First-principles data

GFN1-xTB (tight binding) predicts that B20 cobalt monosilicide has a lowest optical phonon frequency at Γ (imaginary shown as negative) of 166.8 cm⁻¹.

DFT-PBE gives antifluorite rubidium sulfide (-3% biaxial strain in the (001) plane, other dimensions held) a mean in-plane stress σ_∥ (positive = tensile) of -1.339 GPa.

DFT-PBEsol predicts that Co₂Pd₄Si₃ in Amm2, no. 38 (no spin) has a volume of 12.8 Å^3/atom.

PBE+D3(BJ) predicts that Mo₂S₃Te in Imm2, no. 44 (at 4 GPa) has a volume of 17.9 Å^3/atom.

MACE-MPA-0 (machine-learned potential) predicts that Bi2PbZrO6 in Pmm2 has a lowest optical phonon frequency at Γ (imaginary shown as negative) of -182.3 cm⁻¹.

DFT-r2SCAN gives AgCuPdSn in R3m, no. 160 (at 9 GPa) a cell length a of 4.420 angstrom, a cell length c of 21.73 angstrom, a D_calc of 10.75 g/cm^3, an average nearest-neighbour interatomic distance of 2.616 angstrom, a d_min(Ag–first shell) of 2.560 angstrom and a maximum first-shell bond length around silver of 3.318 angstrom.

DFT-PBE gives hafnium titanate in Cmmm, no. 65 (remark: without LO-TO splitting) an ω_max(Γ) of 777 cm⁻¹.

DFT-PBE gives TiIrSi2 in Pmn21 a DOS near E_F (about ±0.2 eV) of 0.534 states/eV per atom.

DFT-HSE06 predicts that Br₃CsTl in Fm3̄m, no. 225 (on the lattice of CsTlCl3) has a computed bandgap energy of 0.00 eV.

PBE+rVV10L gives α-Ti in P63/mmc a DOS near E_F (about ±0.2 eV) of 1.089 states/eV per atom and a structural energy difference ΔE relative to the bcc phase of -108.0 meV atom⁻¹.

DFT-PBE predicts that a sheet of Hf2VSe6 has a workfunction of 5.51 eV.

r²SCAN+rVV10 gives C15 Ir₂Th a volume of 18.6 Å^3/atom. In experiments on it, the volume is 18.73 Å³/atom (diffraction).

DFT-PBE predicts that LiNaO₂ in P4/mmm, no. 123 has a DOS near E_F (about ±0.2 eV) of 2.151 states/eV per atom.

DFT-r2SCAN gives Sr2MgWO6 in I4/m (-1% biaxial strain in the (001) plane) a volume of 12.2 Å^3/atom.

DFT-PBEsol predicts that GaIn₂K in F4̄3m, no. 216 (remark: without LO-TO splitting) has an ω_max(Γ) of 171 cm⁻¹.

DFT-r2SCAN gives Ta2Nb2VMoN6 in P-6 (+2% uniaxial strain along [0001]) a computed bandgap energy of 0.00 eV.

AM05 gives BiFeMn in P6̄2m, no. 189 (remark: doubtful: it includes the strain energy of another functional's geometry) a formation energy from the elements of 0.68 eV per atom.

DFT-PBEsol predicts that TiW in Pm3̄m, no. 221 (-2.4% uniaxial strain along [111]) has a DOS near E_F (about ±0.2 eV) of 1.601 states/eV per atom, a Fermi-surface average of v_F of 4.596 10⁵ m/s, an E_strain of 4.152 meV atom⁻¹ and an applied uniaxial stress (σ > 0 for tension) of -3.222 GPa.

DFT-PBEsol predicts that B2 RuAl in Pm-3m (-1.2% biaxial strain in the (001) plane) has a DOS near E_F (about ±0.2 eV) of 0.755 states/eV per atom, a Fermi-surface average of v_F of 5.770 10⁵ m/s, an E_strain of 4.395 meV atom⁻¹ and a mean in-plane stress σ_∥ (positive = tensile) of -4.369 GPa.

DFT-PBEsol predicts that In₂O₆SnZn in P6̄m2, no. 187 has a volume of 12.7 Å^3/atom.

MACE-MPA-0 (machine-learned potential) predicts that Bi₂FeO₆Sc in R3, no. 146 (+2.4% uniaxial strain along [0001]) has a volume of 13.9 Å^3/atom.

DFT-PBE predicts that AlGa₅P₆ in Cm, no. 8 has a volume of 20.9 Å^3/atom.

PBE+D3(BJ) gives Al₂MgO₆Si in P3̄m1, no. 164 (-1.5% biaxial strain in the (0001) plane) a computed direct band gap of 1.906 eV.

PET-OMat-S (machine-learned potential) predicts that N₇Sc₄Y₃ in C2/m, no. 12 has a formation energy from the elements of -1.84 eV per atom.